First-principles data

At the GGA-PBEsol level, B8 BaO shows a frequency of the lowest Γ-point optical mode (negative values denote imaginary frequencies) of 81.78 cm^-1, an average high-frequency dielectric constant of 4.663, an orientationally averaged refractive index in the long-wavelength limit of 2.159 and an extraordinary minus ordinary refractive index of 0.060. As measured, BaO (Fm-3m) has an electronic permittivity of 3.9 (from n squared) and a refractive index of 1.98 (at 589 nm, made by fusion).

At the GGA-PBEsol level, Ge shows an incompressibility of 67 GPa. In the lab, it shows a bulk modulus of 76.8 GPa.

According to r²SCAN, La2TiAlS6 [P4/mmm] has a DOS at the Fermi level of 0.423 states/eV per atom.

According to GGA-PBEsol, NiAs-type MoN ((0001) in-plane biaxial strain of +0.5%) has a V/N of 9.9 A^3/atom. Experiment gives unstrained MoN (P63mc) a volume of 10.01 Å³/atom (diffraction).

According to PET-OMAD-S (machine-learned potential), trigonal Zr₂Si₄C₃Ge₃ [P3m1] has a formation enthalpy of 0.07 eV per atom.

At the GGA-PBEsol level, InGa2Al2Sb5 [Imm2] shows an a of 4.397 Å, a unit cell dimension b of 4.401 Å, a c of 31.04 Å, a mass density of 5.070 g/cm^3, a mean nearest-neighbour (NN) spacing of 2.678 Å and a minimum distance from Al to its nearest neighbors of 2.668 Å.

According to GGA-PBE, a nanosheet of Ta₂SiTe₂ has a work function of 3.91 eV.

At the CHGNet 0.3.0 (machine-learned potential) level, Ta [Im-3m] (at 5 GPa) shows a V/N of 17.9 A^3/atom. As measured, Ta (Im-3m) at ambient pressure has a volume of 18.01 Å³/atom (diffraction).